Computed values

Formula & Space group & Case & Functional & Result & measured \\
\hline
hexagonal Ac$_2$O$_3$ & P-3m1 & external pressure of 8 GPa & PET-OMat-S (machine-learned potential) & volume 17.2 Å³ per atom & Ac2O3 (P-3m1) at ambient pressure: volume 18.16 Å³/atom (diffraction) \\
Hf2Ge & I4/mcm & +4.5% uniaxial strain along [100] & HISS+SOC & volume 19.6 Å³ per atom & - \\
Cs3RbSr2Ca2As4 & Fmm2 & - & r2SCAN+D3(BJ) & mean electron effective mass 0.25 electron masses & - \\
rhombohedral Ag$_2$SrGeCl$_6$ & R3 & - & r2SCAN meta-GGA & volume 26.6 Å³ per atom & - \\